Q: What does PET-OMat-S (machine-learned potential) give for F₆MoNb (#225) (remark: without LO-TO splitting)?
A: The ω_max(Γ) is 497 cm⁻¹.

Q: What does PET-OMat-S (machine-learned potential) give for Pd2PtCo5 (Cmmm) (remark: without LO-TO splitting)?
A: The ω_max(Γ) is 239 cm⁻¹.

Task: estimate the PBEsol result for CoIrRhV (#47) (remark: without LO-TO splitting).
Answer: ω_max(Γ) 246 cm⁻¹

Q: What does r2SCAN give for CsCl-type CoFe (remark: without LO-TO splitting)?
A: The ω_max(Γ) is 276 cm⁻¹.

Task: estimate the PET-OMat-S (machine-learned potential) result for Fe₂Mn₆NiSc₃ (#166) (remark: without LO-TO splitting).
Answer: ω_max(Γ) 317 cm⁻¹

Task: estimate the PET-OMat-S (machine-learned potential) result for C₂N₂Nb₃Ti (#156) (remark: without LO-TO splitting).
Answer: ω_max(Γ) 706 cm⁻¹

Q: What does PET-OMAD-S (machine-learned potential) give for AlGa₄In₃N₆Sb₂ (#6) (remark: without LO-TO splitting)?
A: The ω_max(Γ) is 689 cm⁻¹.

Task: estimate the PET-OMat-S (machine-learned potential) result for Ba₂GaIn₃Pt₄ (#115) (remark: without LO-TO splitting).
Answer: ω_max(Γ) 167 cm⁻¹

Q: What does PBEsol give for CoGaSc₂ (#123) (remark: without LO-TO splitting)?
A: The ω_max(Γ) is 278 cm⁻¹.

Task: estimate the r2SCAN result for cubic BaZrO3 (Pm-3m) (-3% biaxial strain in the (110) plane, other dimensions held) (remark: without LO-TO splitting).
Answer: ω_max(Γ) 604 cm⁻¹
Experiment gives unstrained BaZrO3 (cubic perovskite, Pm-3m) a highest zone-centre phonon of 516 cm⁻¹ (single crystal, infrared reflectivity with Kramers-Kronig analysis).

Q: What does PET-OMAD-S (machine-learned potential) give for BaGa₅Ir₂ (#71) (remark: without LO-TO splitting)?
A: The ω_max(Γ) is 323 cm⁻¹.

Task: estimate the r2SCAN result for CsKHgPb (Ama2) (remark: without LO-TO splitting).
Answer: ω_max(Γ) 134 cm⁻¹

Q: What does PET-OMat-S (machine-learned potential) give for AsNiO₃ (#62) (remark: not the ground state; without LO-TO splitting)?
A: The ω_max(Γ) is 676 cm⁻¹.

Q: What does PBEsol give for Ba₆IrO (#162) (remark: without LO-TO splitting)?
A: The ω_max(Γ) is 197 cm⁻¹.

Q: What does PET-MAD-S 1.6 (machine-learned potential) give for CdHg₅SSe₅ (#156) (remark: without LO-TO splitting)?
A: The ω_max(Γ) is 247 cm⁻¹.

Task: estimate the LDA result for CO₂ (#60) (4 GPa) (remark: without LO-TO splitting).
Answer: ω_max(Γ) 2413 cm⁻¹
In experiments on CO2 (alpha-CO2 (cubic), Pa-3), the highest zone-centre phonon is 2344 cm⁻¹ (film, 65 K, infrared transmission spectroscopy).

Q: What does PET-OMat-S (machine-learned potential) give for B₄NbTi₃ (#166) (remark: without LO-TO splitting)?
A: The ω_max(Γ) is 603 cm⁻¹.

Task: estimate the PBEsol result for Zr4HfMoN6 (C2/m) (remark: without LO-TO splitting).
Answer: ω_max(Γ) 747 cm⁻¹

Task: estimate the r2SCAN result for Co₄NiPt₂Rh (#123) (remark: without LO-TO splitting).
Answer: ω_max(Γ) 254 cm⁻¹

Q: What does CHGNet 0.3.0 (machine-learned potential) give for O₁₂Ti₂W₃ (#60) (remark: without LO-TO splitting)?
A: The ω_max(Γ) is 764 cm⁻¹.

Q: What does PBEsol give for AlCoIrMn (#129) (remark: without LO-TO splitting)?
A: The ω_max(Γ) is 364 cm⁻¹.

Task: estimate the PET-MAD-S 1.6 (machine-learned potential) result for AgCuHgGeS4 (I-4) (remark: without LO-TO splitting).
Answer: ω_max(Γ) 347 cm⁻¹

Q: What does PBEsol give for Au₂Pd₃Ti (#65) (remark: without LO-TO splitting)?
A: The ω_max(Γ) is 228 cm⁻¹.

Q: What does MACE-MPA-0 (machine-learned potential) give for MgO₆P₂ (#162) (remark: without LO-TO splitting)?
A: The ω_max(Γ) is 924 cm⁻¹.